Computed values

Nb3MoS8 (space group Cm, #8) was studied in PBE+D3(BJ), where its V/N equals 18.1 Å^3/atom.
In the lab, CaZn2As2 (P-3m1) shows a volume of 21.03 Å³/atom (diffraction). CaZn2As2 (space group P-3m1, #164) was studied in GGA-PBE, where its V/N equals 21.4 Å^3/atom.
ordered SnSe0.5Te0.5 (space group C2/m, #12) was studied in rev-vdW-DF2, where its V/N equals 29.4 Å^3/atom.
Within MACE-MPA-0 (machine-learned potential), Co3NiSi2 (space group Pm, #6) is found to have a V/N of 10.7 Å^3/atom.
Within SevenNet-0 (machine-learned potential), Ga2Al3As5 (space group Imm2) is found to have a V/N of 23.6 Å^3/atom.
Measurements on GeO2 (P3121) find a volume of 13.54 Å³/atom (298 K, diffraction). α-quartz GeO2 (space group P3121) was studied in PET-OMAD-S+D3(BJ) (machine-learned potential), where its V/N equals 13.1 Å^3/atom.
Within r²SCAN, CuPt-ordered In0.5Ga0.5Sb (space group R3m, #160) is found to have a V/N of 32.0 Å^3/atom.
Experimentally, CuAlS2 (I-42d) has a volume of 18.38 Å³/atom (diffraction). chalcopyrite CuAlS2 was studied in GGA-PBE, where its V/N equals 18.9 Å^3/atom.
Within GGA-PBE, GaAlP2 (space group R3m) is found to have a V/N of 20.9 Å^3/atom.
TiNiSi2 (space group Pmn21) was studied in PET-OMat-S (machine-learned potential), where its V/N equals 13.1 Å^3/atom.
Experimentally, ZrO2 (Pca21) has a volume of 11.28 Å³/atom (diffraction). ferroelectric orthorhombic ZrO2 was studied in MACE-MPA-0 (machine-learned potential), where its V/N equals 11.8 Å^3/atom.
Li2AlGaO4 (space group Pc, #7) was studied in SevenNet-l3i5 (machine-learned potential), where its V/N equals 10.8 Å^3/atom.
Within CHGNet 0.3.0 (machine-learned potential), MgV2O6 (space group C2/m, #12) is found to have a V/N of 13.9 Å^3/atom.
LiLaInGa5 (space group P4/mmm, #123) was studied in r²SCAN, where its V/N equals 20.2 Å^3/atom.
Measurements on SrSi2 (P4132) find a volume of 23.26 Å³/atom (diffraction). alpha-SrSi2 was studied in r²SCAN, where its V/N equals 23.3 Å^3/atom.
Within DFT-LDA, ordered Zr0.5Ti0.5Ge (space group Amm2, #38) is found to have a V/N of 16.7 Å^3/atom.
Within GGA-PBE, TiCo5 (space group R32, #155) (remark: doubtful) is found to have a V/N of 11.4 Å^3/atom.
As measured, TaC (Fm-3m) has a volume of 11.04 Å³/atom (diffraction). Within GGA-PBE, WC-type TaC (space group P-6m2) is found to have a V/N of 11.6 Å^3/atom.
Experiment gives ZnCl2 (P21/c) a volume of 25.10 Å³/atom (diffraction). α-ZnCl2 was studied in PBE+D3, where its V/N equals 25.1 Å^3/atom.
MgCd2Hg3O6 (space group Cm, #8) was studied in SevenNet-l3i5 (machine-learned potential), where its V/N equals 16.9 Å^3/atom.
ordered Sn0.25Ge0.125Si0.625 (space group P1, #1) was studied in GGA-PBEsol, where its V/N equals 23.6 Å^3/atom.
Experiment gives CeS (Fm-3m) a volume of 24.11 Å³/atom (diffraction). Within SevenNet-0 (machine-learned potential), NaCl-type CeS is found to have a V/N of 23.0 Å^3/atom.
SnSi2 (space group C2/m) was studied in GGA-PBE, where its V/N equals 25.0 Å^3/atom.
Within GGA-PBEsol, Fe3NiP2 (space group Pmn21, #31) is found to have a V/N of 10.6 Å^3/atom.